Measurements on SnZrS3 (Pnma) find a band gap of 1.16 eV (powder, optical measurement). HSE06, corrected for spin-orbit coupling gives SnZrS₃ [Pnma] a computed bandgap of 1.72 eV.
LAK gives InBr₃ [C2/m] a computed bandgap of 3.13 eV.
As measured, CdSr2Ge2OS6 (P-421m) has a band gap of 2.95 eV (tetragonal). CAM-B3LYP gives CdSr₂Ge₂OS₆ [P4̄2₁m] (structure from r2SCAN relaxation) a computed bandgap of 6.43 eV.
In experiments on CdSiP2 (I-42d), the band gap is 2.2 eV (chalcopyrite, 298 K). an optimally tuned hybrid with spin-orbit coupling gives chalcopyrite CdSiP₂ (structure from r2SCAN relaxation) a computed bandgap of 2.08 eV.
B3LYP predicts that KNO₃ phase II has a computed bandgap of 5.28 eV.
Experiment gives CdSe (P63mc) a band gap of 1.74 eV (α, 298 K). PBE0 gives wurtzite CdSe [P6₃mc] (geometry: r2SCAN-rVV10) a computed bandgap of 2.18 eV.
Experimentally, Cd3P2 (P42/nmc) has a band gap of 0.5 eV (tetragonal, approximate value). G0W0@HSE06 gives alpha-Cd₃P₂ [P4₂/nmc] (structure from r2SCAN relaxation) a computed bandgap of 0.61 eV.
When AgBiP2Se6 (R-3) is measured, the band gap is 1.6 eV (an indirect gap, at 20 K, by optical transmission, on a thin flake). G0W0@r2SCAN, plus r2SCAN's shift by spin-orbit coupling predicts that AgBiP2Se6 [R-3] (on the r2SCAN+rVV10 structure) has a computed bandgap of 1.85 eV.